When NaV3(SO4)2(OH)6 (R-3m) is measured, the volume is 9.85 Å³/atom (16 K, diffraction). jarosite-type NaV3(SO4)2(OH)6 was studied in r2SCAN+U, where its V/N equals 9.9 Å³/atom.

Measurements on NiSO4 (Cmcm) find an ordered moment of 2.1 μB (CrVO4 type, for Ni, neutron diffraction). Within r²SCAN, NiSO4 (space group Cmcm) is found to have a largest atom-resolved magnetic moment of 1.68 Bohr magnetons, a spontaneous magnetization of 0.00 T and an energy change from FM to the most stable non-FM ordering of -16 meV per magnetic atom.

Within r2SCAN+U, Co4F13 (space group Immm, orthorhombic) is found to have an enthalpy of formation of -1.93 eV/atom.

Cs2Au2ICl5 (space group I4mm, tetragonal) was studied in r2SCAN+rVV10, where its calculated density equals 5.07 g/cm3, its energy above the lowest-energy combination of other phases equals 27 meV atom⁻¹ and its atomisation energy per atom equals 2.93 eV/atom.

Experimentally, GdFe5 (P6/mmm) has a saturation moment per atom of 0.833 μB (hexagonal). Within r²SCAN, CaCu5-type GdFe5 is found to have a net spin moment of 0.85 μ_B/atom.

Within r2SCAN+rVV10, Fe2SbSe4Cl (space group C2/c) is found to have a net spin moment of 0.00 μ_B/atom.

Within DD-RSH-CAM with spin-orbit coupling, Na2LiGaP2 (space group P-4m2, tetragonal) is found to have a calculated lowest direct band-to-band transition energy minus band gap in DD-RSH-CAM of 0.00 eV.

Within HSE06, Mg3Cr2N6 (space group P1, triclinic) is found to have a calculated VBM–CBM gap of 1.53 eV.

Within PBEsol, Ti2ZnN (space group P6_3/mmc, hexagonal) (compare: structure) is found to have a V_PBEsol of 12.75 Å³/atom and a PBEsol formation energy of -1.137 eV/atom.

Within HSE06, Li2ZnSiS4 (space group I-4) is found to have a calculated smallest direct gap of 4.49 eV.

Within HSE06, Rb2Zn2W3O12 (space group R3, rhombohedral) is found to have a calculated VBM–CBM gap of 5.77 eV.

Within r²SCAN, Nb2Co3Si (space group P6_3/mmc, hexagonal) is found to have a V/N of 12.6 Å³/atom.

ZnMnS2 (space group I-42d, tetragonal) was studied in PBE, where its calculated smallest direct gap equals 1.87 eV.

Within r2SCAN+rVV10, CoScTe (space group F-43m, cubic) is found to have an enthalpy of formation of -0.79 eV/atom.

Within r2SCAN+rVV10, Gd4BiO4Br (space group Pmmn, orthorhombic) is found to have an enthalpy of formation of -3.09 eV/atom.

CrPt4CuZn4 (space group P4mm, tetragonal) was studied in PBE, where its calculated density equals 13.44 g/cm3, its energy above the lowest-energy combination of other phases equals 55 meV atom⁻¹, its atomisation energy per atom equals 3.82 eV/atom and its DOS at E_F equals 0.33 per eV per atom.

Within PBEsol+DMFT at 600 K with a fixed double counting, hexagonal MnFeP (space group P-62m) (double counting: fixed, kelvin: 600) is found to have a spectral weight on magnetic ions normalised to the total at the poorer edge of the DMFT energy gap, assigned 0 if there is no gap or a broad band sets it of 0.0 %.

RbNdBeO3 (space group P6_3/mmc, hexagonal) (compare: mixture) was studied in PBEsol (remark: 4f levels left out), where its V_PBEsol equals 15.55 Å³/atom and its PBEsol formation energy equals -2.578 eV/atom.

CaMoC2 (space group P6_3/mmc, hexagonal) was studied in r²SCAN, where its V/N equals 13.0 Å³/atom.

Within r²SCAN, SrAlBO4 (space group P6_3, hexagonal) is found to have a net spin moment of 0.00 μ_B/atom.

InAlSb2 (space group R3m, rhombohedral) was studied in r²SCAN, where its net spin moment equals 0.00 μ_B/atom.

LaTiTaO6 (space group P312, trigonal) was studied in r²SCAN, where its net spin moment equals 0.00 μ_B/atom.

Within PBE, LiMnO (space group I4/mmm, tetragonal) is found to have a calculated density of 3.67 g/cm3, an atomisation energy per atom of 4.16 eV/atom and a DOS at E_F of 0.10 per eV per atom.

BaBiO2Cl (space group P2_1/m, monoclinic) (spin polarization neglected) was studied in r2SCAN+rVV10, where its calculated density equals 5.77 g/cm3 and its atomisation energy per atom equals 4.60 eV/atom.